* SnGe4Si (space group Imm2), at 4.5 GPa: GFN1-xTB (tight binding) volume 23.8 Å³/atom
* orthorhombic ScGaAl₃As₅ (space group Imm2, no. 44): GGA-PBEsol volume 23.8 Å³/atom
* triclinic SnPb₂O₄ (space group P1, no. 1), +3% equibiaxial strain in (001): rVV10 volume 18.9 Å³/atom
* tetragonal BaO (space group P4₂/mnm, no. 136): WC volume 26.0 Å³/atom
* cubic Mn₃Ga (space group Fm3̄m, no. 225): r²SCAN volume 14.6 Å³/atom
* L21 TiCu₂Al: r2SCAN+SOC volume 13.4 Å³/atom [measured: volume 13.66 Å³/atom (diffraction)]
* cubic ZrIrZnIn (space group F4̄3m, no. 216), uniaxial strain ε = +1% along [110]: PET-OMat-S (machine-learned potential) volume 17.7 Å³/atom
* rhombohedral Na₂TlInF₆ (space group R3, no. 146): GGA-PBEsol volume 16.2 Å³/atom
* rhombohedral In₂B₃AsBi₄ (space group R3m, no. 160): r²SCAN volume 24.8 Å³/atom
* rhombohedral CuAlSn₂O₆ (space group R3, no. 146), under 4 GPa pressure: HSEsol volume 10.4 Å³/atom
* hexagonal Ta₂Mo₃N₅ (space group P6̄m2, no. 187): r2SCAN+D3(BJ)-ATM volume 10.3 Å³/atom
* tetragonal TiSi₄C₅ (space group I4̄, no. 82), +1.2% equibiaxial strain in (001): MS0 volume 11.1 Å³/atom
* Ti3VC2Ge2 (space group P3m1): LDA volume 12.3 Å³/atom
* YZrSb2 (space group R-3m): r²SCAN volume 27.1 Å³/atom
* tetragonal MnAu₂ (space group I4/mmm, no. 139): MACE-MPA-0 (machine-learned potential) volume 17.3 Å³/atom
* monoclinic CaMgSc₄In₆ (space group C2/m, no. 12): HISS volume 23.3 Å³/atom
* tetragonal FeCu₂Ga₄ (space group I4/mmm, no. 139), -2% equibiaxial strain in (100): SG4 volume 13.4 Å³/atom
* cubic HgO₂ (space group Pa3̄, no. 205), under 15 GPa pressure: BEEF-vdW volume 13.0 Å³/atom [measured: HgO2 (Pbca) at ambient pressure: volume 14.62 Å³/atom (diffraction)]
* PdAuSb2 (space group P-3m1): r2SCAN+SOC volume 22.1 Å³/atom
* trigonal TiP₂O₆F₂ (space group P3̄, no. 147): HSE06+D3 volume 13.0 Å³/atom
* Nb7Pt (space group P4/mmm): HSE volume 17.4 Å³/atom
* TiAl2Si (space group Cmcm): AM05 volume 15.2 Å³/atom
* Cu2O (space group Pn-3m): rigid-ion Morse (force field) volume 13.0 Å³/atom [measured: volume 12.97 Å³/atom (diffraction)]
* delta-Pd₂Al₃, +2% equibiaxial strain in (112̄0): GGA-PBEsol volume 16.1 Å³/atom